Computed values

1. LuAgSe<sub>2</sub> in No. 164, start: r²SCAN: G0W0@r2SCAN least direct gap by G0W0 from r2SCAN 2.64 eV, excess of the least direct gap over the band gap by G0W0 from r2SCAN 0.44 eV
2. lithium metaborate in No. 29: G0W0@r2SCAN least direct gap by G0W0 from r2SCAN 11.89 eV, excess of the least direct gap over the band gap by G0W0 from r2SCAN 0.26 eV [expt.: LiBO2 (P21/c): optical gap = 7.56 eV (vacuum-UV transmission cutoff)]
3. cesium hexafluoroarsenate in No. 148: G0W0@r2SCAN least direct gap by G0W0 from r2SCAN 11.45 eV, excess of the least direct gap over the band gap by G0W0 from r2SCAN 0.10 eV
4. KSrCl3 in Pnma: G0W0@r2SCAN least direct gap by G0W0 from r2SCAN 8.62 eV, excess of the least direct gap over the band gap by G0W0 from r2SCAN 0.00 eV
5. Y<sub>2</sub>ScH<sub>3</sub>Te<sub>3</sub> in No. 189: G0W0@r2SCAN least direct gap by G0W0 from r2SCAN 2.19 eV, excess of the least direct gap over the band gap by G0W0 from r2SCAN 0.03 eV
6. ZnBe<sub>3</sub>ReN<sub>5</sub> in No. 9: G0W0@r2SCAN least direct gap by G0W0 from r2SCAN 2.35 eV, excess of the least direct gap over the band gap by G0W0 from r2SCAN 0.07 eV
7. GeTa<sub>2</sub>O<sub>6</sub> in No. 31, start: r²SCAN: G0W0@r2SCAN least direct gap by G0W0 from r2SCAN 2.79 eV, excess of the least direct gap over the band gap by G0W0 from r2SCAN 0.03 eV
8. strontium tellurite in No. 160: G0W0@r2SCAN least direct gap by G0W0 from r2SCAN 3.02 eV, excess of the least direct gap over the band gap by G0W0 from r2SCAN 0.00 eV
9. SrSnN<sub>2</sub> in No. 166: G0W0@r2SCAN least direct gap by G0W0 from r2SCAN 2.08 eV, excess of the least direct gap over the band gap by G0W0 from r2SCAN 0.00 eV
10. La2ThGeSe3 in Cc, start: r²SCAN: G0W0@r2SCAN least direct gap by G0W0 from r2SCAN 0.78 eV, excess of the least direct gap over the band gap by G0W0 from r2SCAN 0.14 eV
11. Ti2SnS5 in P21/m, start: r²SCAN: G0W0@r2SCAN least direct gap by G0W0 from r2SCAN 1.13 eV, excess of the least direct gap over the band gap by G0W0 from r2SCAN 0.05 eV
12. rubidium calcium chloride in No. 167: G0W0@r2SCAN least direct gap by G0W0 from r2SCAN 8.61 eV, excess of the least direct gap over the band gap by G0W0 from r2SCAN 0.02 eV
13. Na3BO3 in P-1, start: r²SCAN: G0W0@r2SCAN least direct gap by G0W0 from r2SCAN 6.59 eV, excess of the least direct gap over the band gap by G0W0 from r2SCAN 0.07 eV
14. CsK2Sb in Fm-3m, start: r²SCAN: G0W0@r2SCAN least direct gap by G0W0 from r2SCAN 2.23 eV, excess of the least direct gap over the band gap by G0W0 from r2SCAN 0.00 eV [expt.: band gap = 1.0 eV (cubic, AlCu2Mn type, p-type)]
15. Cu<sub>2</sub>GaAlSe<sub>4</sub> in No. 7, start: r²SCAN: G0W0@r2SCAN least direct gap by G0W0 from r2SCAN 1.27 eV, excess of the least direct gap over the band gap by G0W0 from r2SCAN 0.00 eV
16. Ra<sub>2</sub>PbTeO<sub>6</sub> in No. 148, start: r²SCAN: G0W0@r2SCAN least direct gap by G0W0 from r2SCAN 4.53 eV, excess of the least direct gap over the band gap by G0W0 from r2SCAN 1.18 eV
17. BaBeSiO4 in P63, start: r²SCAN: G0W0@r2SCAN least direct gap by G0W0 from r2SCAN 7.60 eV, excess of the least direct gap over the band gap by G0W0 from r2SCAN 0.14 eV
18. Cs3InCl6 in P21/c, start: r²SCAN: G0W0@r2SCAN least direct gap by G0W0 from r2SCAN 7.14 eV, excess of the least direct gap over the band gap by G0W0 from r2SCAN 0.13 eV
19. GeP2 in Pnma, start: r²SCAN: G0W0@r2SCAN least direct gap by G0W0 from r2SCAN 2.12 eV, excess of the least direct gap over the band gap by G0W0 from r2SCAN 0.00 eV
20. spinel ZnSc<sub>2</sub>S<sub>4</sub>, start: r²SCAN: G0W0@r2SCAN least direct gap by G0W0 from r2SCAN 2.07 eV, excess of the least direct gap over the band gap by G0W0 from r2SCAN 0.00 eV [expt.: band gap = 2.07 eV (powder, diffuse reflectance)]
21. 3C-silicon carbide, start: r²SCAN: G0W0@r2SCAN least direct gap by G0W0 from r2SCAN 6.01 eV, excess of the least direct gap over the band gap by G0W0 from r2SCAN 3.44 eV [expt.: smallest direct gap = 6.0 eV (cubic, 300 K)]
22. Fe2P-type barium chloride, start: r²SCAN: G0W0@r2SCAN least direct gap by G0W0 from r2SCAN 7.33 eV, excess of the least direct gap over the band gap by G0W0 from r2SCAN 0.00 eV
23. molybdenum oxytetrachloride in No. 79: G0W0@r2SCAN least direct gap by G0W0 from r2SCAN 2.85 eV, excess of the least direct gap over the band gap by G0W0 from r2SCAN 0.11 eV
24. LiYSiSe<sub>4</sub> in No. 40: G0W0@r2SCAN least direct gap by G0W0 from r2SCAN 3.03 eV, excess of the least direct gap over the band gap by G0W0 from r2SCAN 0.00 eV